Calculated properties

* LaHfNO2 (Pmma): DFT (PBE) direction-averaged hole mass mh (harmonic mean) 0.620 m0
* Cu2Al2Se3Te (C2): DFT (PBE) direction-averaged hole mass mh (harmonic mean) 0.300 m0
* Ba3SnTi2O9 (Cmmm): PBE+U direction-averaged hole mass mh (harmonic mean) 1.129 m0
* ZrSi2O6 (C222): DFT-LDA (remark: doubtful) direction-averaged hole mass mh (harmonic mean) 1.878 m0
* tungsten(IV) sulfide (WS2) (P6_3/mmc), uniaxial strain ∥ [1-100]: +1.5%: PBE+D3(BJ) direction-averaged hole mass mh (harmonic mean) 0.611 m0, E_strained − E_unstrained 2.817 meV/atom, uniaxial tensile stress (negative in compression) 3.497 GPa [experiment: WS2 (single layer, P63/mmc): hole mass 0.4 m_e (monolayer, film, 110 K, ARPES)]
* ScZnInO4 (R3m): PBEsol+U (remark: doubtful) direction-averaged hole mass mh (harmonic mean) 2.909 m0
* Sc2InAlO6 (R3), +2% biaxial strain parallel to (0001): DFT-LDA (remark: doubtful) direction-averaged hole mass mh (harmonic mean) 1.181 m0
* NaInGeF6 (F-43m): DFT (PBEsol) (remark: doubtful) direction-averaged hole mass mh (harmonic mean) 1.458 m0
* GaAlBN3 (P3m1), at 3 GPa: r2SCAN meta-GGA direction-averaged hole mass mh (harmonic mean) 0.572 m0
* BiGaO3 (I4/mcm): DFT-LDA direction-averaged hole mass mh (harmonic mean) 1.546 m0
* TiSiN2O (Cc): DFT (PBE) (remark: doubtful) direction-averaged hole mass mh (harmonic mean) 2.277 m0
* Ag2BrI (C2/m), shear strain of +3.6% between the [010] and [100] directions: PBE+D3(BJ) (remark: doubtful) direction-averaged hole mass mh (harmonic mean) 0.520 m0
* ScTaO4 (P21/c): MS2 direction-averaged hole mass mh (harmonic mean) 2.619 m0
* Al8P7Sb (Cm): PBE+D3(BJ) direction-averaged hole mass mh (harmonic mean) 0.329 m0
* LaBiAl2O6 (R32), shear strain of +1.12% between the [1-100] and [0001] directions: WC (remark: doubtful: the cells may differ in a second way, such as a distortion that only some of them made, so their differences needn't come from the stated change) direction-averaged hole mass mh (harmonic mean) 1.311 m0, E_strained − E_unstrained 0.198 meV/atom, τ 0.894 GPa
* MnLa2Se2Te2, sheet: DFT (PBE) direction-averaged hole mass mh (harmonic mean) 0.476 m0, maximum local spin moment 4.449 μ_B
* BaPbSn2O6 (I-42m): PBE+D3 direction-averaged hole mass mh (harmonic mean) 1.560 m0
* RbI (Fm-3m), on the lattice of KI: RPBE direction-averaged hole mass mh (harmonic mean) 1.216 m0
* Ga2NCl, sheet: PW91 direction-averaged hole mass mh (harmonic mean) 0.454 m0
* Pb2Cd3S4Se (Imm2): DFT (PBE) direction-averaged hole mass mh (harmonic mean) 0.965 m0
* argutite (germanium(IV) oxide), biaxially strained by +1% in the (001) plane, cell otherwise fixed: DFT (PBE) direction-averaged hole mass mh (harmonic mean) 1.330 m0
* SnGeSiN4 (Pm), +1% biaxial strain in the (001) plane: DFT (PBE) (remark: doubtful) direction-averaged hole mass mh (harmonic mean) 1.949 m0
* WO3 (Pm-3m), -1% uniaxial strain along [110]: vdW-DF-C09 direction-averaged hole mass mh (harmonic mean) 1.621 m0, E_strained − E_unstrained 0.954 meV/atom, uniaxial tensile stress (negative in compression) -2.250 GPa
* Cs2PbSnBr6 (Fm-3m): r2SCAN meta-GGA direction-averaged hole mass mh (harmonic mean) 0.119 m0